Computed values

Crystal	Symmetry	System	Theory	Remark	Result	experimental value
aluminium niobate	#115	-	GGA-PBE	-	static dielectric constant 185.8	AlNbO4 (C2/m): static permittivity 12 (ceramic, at microwave frequency)
Bi2Sb4Se6Te3	-	sheet, biaxial strain ε_∥ = -1.2%	GLLB-SC	-	hole mass (harmonic mean over directions) 1.680 m_e	-
InGa2AlO6	#8	+2% uniaxial deformation along [010]	GGA-PBEsol	-	mean electron effective mass 0.25 electron masses	-
Cs2SnGeI6	#83	-3% uniaxial deformation along [001]	SevenNet-l3i5 (machine-learned potential)	-	energy relative to the unstrained cell 4.348 meV/atom; uniaxial stress, positive in tension -1.100 GPa	-
wurtzite aluminum nitride	#186	biaxial ε_∥ = +2.4%, (11-20) plane	rSCAN	-	volume 10.7 Å³ per atom	unstrained AlN (P63mc): volume 10.43 Å³/atom (diffraction)
Cs5Sr2As3	I4/mmm	-	LAK	-	calculated band gap 0.53 eV	-
MgCdSn2O6	R3	-0.75% biaxial strain in the (11-20) plane	GGA-PBE	-	volume 12.5 Å³ per atom	-
InGa3O6	#8	+3.6% biaxial (100) strain at constant perpendicular cell length	GGA-PBE	-	mean distance to the nearest neighbour 1.958 Å; shortest distance from O to its first shell of neighbours 1.890 Å; longest distance from O to its first shell of neighbours 2.315 Å	-
TiGe2O6	C222	-	GGA-PBEsol	-	calculated band gap 4.10 eV	-
InGa3Se4	#156	biaxial ε_∥ = +2%, (0001) plane	HSE06+D3(BJ)	-	calculated smallest direct gap 0.915 eV	-
GeBiSbTe4	#12	-	MACE-MPA-0 (machine-learned potential)	without LO-TO splitting	highest zone-center phonon frequency 143 cm⁻¹	-
Mn2GaAl	#47	↑↓↑↓ spin stacking of (010) planes	GGA-PBE	-	volume 13.4 Å³ per atom	-